Simulation summary

cubic potassium trifluorocobaltate(II) by r²SCAN+rVV10 -> spin moment per Co atom 2.57 μB [measured: ordered moment 3.33 μB (powder, for Co, neutron diffraction)]
α-quartz GeO2 (space group P3121) by revPBE -> calculated smallest valence-to-conduction band separation at the same k-point 3.28 eV [measured: band gap 6.6 eV (hexagonal, quartz type)]
yttrium vanadate (YVO$_4$) (space group I4$_1$/amd) by r²SCAN+rVV10 -> calculated E$_g$ 3.33 eV [measured: band gap 3.8 eV (zircon, single crystal, optical absorption and reflectance)]
vysotskite (palladium monosulfide) by GGA-PBE -> atomic volume 17.7 A^3/atom [measured: volume 17.08 Å³/atom (diffraction)]
ilmenite iron titanium trioxide by RPBE, under hydrostatic pressure -> bulk modulus K 145 GPa [measured: bulk modulus 170 GPa (ilmenite, refined with K' = 8)]
tetragonal Na3SbS4 (space group P-421c) by HSE -> atomic volume 23.7 A^3/atom [measured: volume 23.39 Å³/atom (diffraction)]
scheelite lithium yttrium tetrafluoride by vdW-DF3-opt2 -> elastic tensor component C$_{33}$ 164 GPa, elastic tensor component C$_{44}$ 38.3 GPa, elastic tensor component C$_{66}$ 22.8 GPa [measured: C33 156 GPa (ultrasonic), C44 40.9 GPa (single crystal), C66 17.7 GPa (tetragonal, single crystal, 298 K)]
Cs$_2$CuNbSe$_4$ (space group Fddd) by GGA-PBE -> length of lattice vector a 5.823 Å, unit-cell edge length b 14.981 Å, cell length c 26.163 Å [measured: a = 5.804, b = 14.486, c = 25.418 Å (293 K, X-ray diffraction, on the paper's own axes)]
layered perovskite neodymium dititanate by r²SCAN (remark: of the electrons alone, at long wavelengths) -> n 2.25, birefringence δ 0.103
CeSn$_3$ (space group Pm$\bar{3}$m) by LDA -> bulk modulus K 76 GPa [measured: bulk modulus 54 GPa]
monoclinic zinc tungsten oxide by revPBE+D3 -> v$_L$ 5.19 km s⁻¹, transverse sound velocity 2.54 km s⁻¹, characteristic Debye temperature Θ 376 K
Pb$_3$BiV$_3$O$_{12}$ (space group Cc) by RPBE -> formation energy -1.87 eV per atom
tetragonal Ru$_2$CeSi$_2$ (space group I4/mmm) by PBE0 -> atomic volume 17.3 A^3/atom [measured: volume 17.15 Å³/atom (diffraction)]
GdPt (space group Pnma) by GGA-PBE -> atomic volume 23.0 A^3/atom [measured: volume 22.25 Å³/atom (diffraction)]
calcium pyrotantalate (Ca$_2$Ta$_2$O$_7$) (space group C2) by HSEsol -> atomic volume 12.6 A^3/atom [measured: Ca2Ta2O7 (Fd-3m): volume 12.67 Å³/atom (diffraction)]
gadolinium(III) nitride (GdN) (space group Fm$\bar{3}$m) by vdW-DF-cx -> length of lattice vector a 4.939 Å [measured: a = 4.99 Å (NaCl type)]
PrNi (space group Cmcm) by GGA-PBE -> formation energy -0.30 eV per atom [measured: formation enthalpy -56.2 kJ/mol, or -0.291 eV per atom (by direct synthesis calorimetry)]
alpha-anhydrous cadmium sulfate by r²SCAN -> calculated smallest valence-to-conduction band separation at the same k-point 4.28 eV
LaIr3 (space group R-3m) by BEEF-vdW -> formation energy -0.54 eV per atom
CsErZnSe$_3$ (space group Cmcm) by r²SCAN -> atomic volume 30.0 A^3/atom [measured: volume 29.45 Å³/atom (153 K, diffraction)]
cubic La2O3 (space group Ia-3) by r²SCAN -> formation energy -3.65 eV per atom [measured: La2O3 (hexagonal, P-3m1): formation enthalpy -428.6 kcal/mol (298 K)]
tetragonal yttrium(III) phosphate by r²SCAN (remark: the highest of several in any direction) -> longitudinal optical phonon frequency at the Γ point 1184 cm^-1
TlAsSe2 (space group P2_1/c, no. 14) by SCAN -> atomic volume 28.5 A^3/atom [measured: volume 27.29 Å³/atom (293 K, diffraction)]
A15 V$_3$Ge by PBE0 -> magnetic moment 0.12 μB per atom
K2FeGe3Se8 (space group P21) by revPBE (remark: it relaxed far from the starting structure) -> atomic volume 34.3 A^3/atom [measured: volume 28.22 Å³/atom (153 K, diffraction)]
manganomanganic oxide (Mn$_3$O$_4$) (space group I4$_1$/amd), DFT+U geometry obtained with the r2SCAN functional by RPA -> bulk modulus K 140 GPa [measured: bulk modulus 137 GPa (hausmannite, powder, isothermal, pressure derivative assumed 4, static compression)]
hcp dysprosium by RPBE -> v$_L$ 3.02 km s⁻¹, transverse sound velocity 1.80 km s⁻¹, characteristic Debye temperature Θ 184 K [measured: longitudinal speed of sound 3.07 km/s, transverse speed of sound 1720 m/s, or 1.72 km/s, Debye temperature 183 K (single crystal, from elastic constants, sound velocity)]
scheelite-type barium molybdate(VI) (space group I4$_1$/a), r2SCAN-optimized structure by CAM-B3LYP -> calculated smallest valence-to-conduction band separation at the same k-point 8.79 eV [measured: band gap 4.43 eV (Urbach fit of absorption edge)]
Heusler Co2TiSn (space group Fm-3m) by r²SCAN+D3 -> formation energy -0.41 eV per atom [measured: formation enthalpy -154 kJ/mol, or -0.398 eV/atom (powder, 298 K, high-temperature direct synthesis calorimetry)]
cubic boron monophosphide by vdW-DF3-opt2 -> atomic volume 11.7 A^3/atom [measured: volume 11.77 Å³/atom (diffraction)]
beta-alumina (NaAl$_{11}$O$_{17}$) by revPBE+D3 -> atomic volume 10.7 A^3/atom [measured: volume 10.53 Å³/atom (diffraction)]
Cu2ZnGeSe4 (space group I-4) by optB86b-vdW -> formation energy -0.33 eV per atom